DFT results

Within HSE06, a Ge dopant on an Al site (site 2 of 3) in Al₂S₃ (space group R-3) (1 out of 16) is found to have a calculated widest gap near the Fermi level of 1.234 eV, a calculated gap between filled and empty levels of 0.497 eV, a net spin moment of the cell of 1 μB and a largest spin moment on one atom of 0.235 μB. When undoped Al2S3 (P61) is measured, the band gap is 4.1 eV.
Ba₃Ti₂S₇ (space group I4/mmm) was studied in revPBE0, where its calculated widest gap near the Fermi level equals 1.363 eV and its calculated gap between filled and empty levels equals 1.363 eV.
Within r2SCAN+rVV10, a Mo dopant on a vanadium site in mcbirneyite (Cu₃V₂O₈) (1 out of 4) is found to have a calculated widest gap near the Fermi level of 0.534 eV and a calculated gap between filled and empty levels of 0.000 eV. Experimentally, undoped Cu3V2O8 (P-1) has a band gap of 2.18 eV (powder, diffuse reflectance).
Ba substituting for Cs (10-fold site) in CsPH (space group P1) (1 in 12) was studied in r2SCAN+D4, where its calculated widest gap near the Fermi level equals 2.035 eV and its calculated gap between filled and empty levels equals 0.000 eV.